Calculated properties

With PET-OMAD-S (machine-learned potential), we obtain for As1 Cd1 Mg2 P1 (No. 156) a shear modulus (VRH average) of 24.57 GPa, a Hill-averaged Young's modulus of 64.82 GPa, an elastic constant C11 of 101.8 GPa, an elastic constant C12 of 54.00 GPa, an elastic constant C13 of 34.02 GPa and an elastic constant C33 of 93.35 GPa.
Calculations on Co2 Fe3 Pt7 (No. 115) with MACE-MPA-0 (machine-learned potential) yield a shear modulus (VRH average) of 103.2 GPa, a Hill-averaged Young's modulus of 270.5 GPa, an elastic constant C11 of 334.9 GPa, an elastic constant C12 of 190.8 GPa, an elastic constant C13 of 187.8 GPa and an elastic constant C33 of 344.1 GPa.
With EAM (force field), we obtain for Fe3 Ni4 Pd4 Pt1 (No. 25) a shear modulus (VRH average) of 54.52 GPa, a Hill-averaged Young's modulus of 147.8 GPa, a Poisson's ratio (Hill) of 0.355, a longitudinal sound velocity vl (polycrystalline) of 4.665 km s⁻¹, a transverse sound velocity vt of the polycrystalline aggregate of 2.209 km s⁻¹ and a θD from elastic constants of 317.4 K.
Calculations on As2 Na2 Pd1 (No. 63) with PET-OMat-S (machine-learned potential) yield a shear modulus (VRH average) of 10.06 GPa, a Hill-averaged Young's modulus of 26.58 GPa, a Poisson's ratio (Hill) of 0.321, a longitudinal sound velocity vl (polycrystalline) of 2.978 km s⁻¹, a transverse sound velocity vt of the polycrystalline aggregate of 1.529 km s⁻¹ and a θD from elastic constants of 178.4 K.
Calculations on N1 Ta4 (No. 221) with SevenNet-0 (machine-learned potential) yield a shear modulus (VRH average) of 36.87 GPa, a Hill-averaged Young's modulus of 104.1 GPa, an elastic constant C11 of 334.9 GPa, an elastic constant C12 of 126.2 GPa and an elastic constant C44 of 15.10 GPa.
Calculations on CdHgMn2S4 (P3m1) with PET-OMat-S (machine-learned potential) (remark: not the ground state) yield a shear modulus (VRH average) of 16.98 GPa, a Hill-averaged Young's modulus of 46.31 GPa, an elastic constant C11 of 80.71 GPa, an elastic constant C12 of 47.61 GPa, an elastic constant C13 of 40.66 GPa and an elastic constant C33 of 89.01 GPa.
Calculations on Co4 Fe2 Ga1 Tl1 (No. 166) with PET-OMat-S (machine-learned potential) yield a shear modulus (VRH average) of 58.05 GPa, a Hill-averaged Young's modulus of 155.1 GPa, an elastic constant C11 of 266.4 GPa, an elastic constant C12 of 111.1 GPa, an elastic constant C13 of 107.5 GPa and an elastic constant C33 of 236.7 GPa.
With PET-MAD-S 1.6 (machine-learned potential), we obtain for cubic GaP a shear modulus (VRH average) of 49.70 GPa, a Hill-averaged Young's modulus of 123.0 GPa, an elastic constant C11 of 123.2 GPa, an elastic constant C12 of 55.53 GPa, an elastic constant C44 of 64.34 GPa and a Poisson's ratio (Hill) of 0.237. In experiments on it, the shear modulus is 56.5 GPa, the Young's modulus is 140 GPa, the C11 is 140 GPa, the C12 is 62.53 GPa (zincblende, single crystal, 300 K, n-type, 1-8e16 cm-3), the C44 is 70 GPa and the Poisson's ratio is 0.31 (single crystal).